Simulation summary

- MoReS₃Se (space group Cm), two-dimensional crystal, 3 layers: r2SCAN+D3(BJ) (remark: doubtful) work function φ 4.3 eV
- strontium hydride iodide (space group P4/nmm), two-dimensional crystal, 2 layers: MVS E_vac − E_CBM 2.4 eV
- Sr₂Zn₃As₂O₂ (space group I4/mmm), (100) surface, 4.1 Å film: r2SCAN E_surf 0.9 J m⁻²
- fcc platinum: EAM (force field) G_VRH 42.99 GPa, E_Hill 121.6 GPa, elastic modulus C11 264.8 GPa, elastic modulus C12 222.5 GPa, elastic modulus C44 68.95 GPa, isotropic Poisson ratio (VRH) 0.414 [experiment: shear modulus = 61 GPa (fcc, commercial purity), Young's modulus = 171 GPa (fcc, 293 K, static), C11 = 346 GPa (single crystal), C12 = 254 GPa (extrapolated to 0 K), C44 = 77 GPa (extrapolated to 0 K), Poisson's ratio = 0.377 (293 K)]
- Ba₂NiO₄ (space group Fmmm): HSE06 theoretical VBM–CBM gap 0.0 eV
- TiAuAl (space group P6̄m2), (112̄0) surface, 10.9 Å film: rev-vdW-DF2 (remark: doubtful: it includes the strain energy of another functional's geometry) E_surf 1.9 J m⁻²
- MgGa₂Te₄ (space group R3̄m), two-dimensional crystal, 2 layers: rVV10 (remark: doubtful) work function φ 4.6 eV
- La₄PdPSeS (space group P2/m): HSE06 heat of formation -1.8 eV atom⁻¹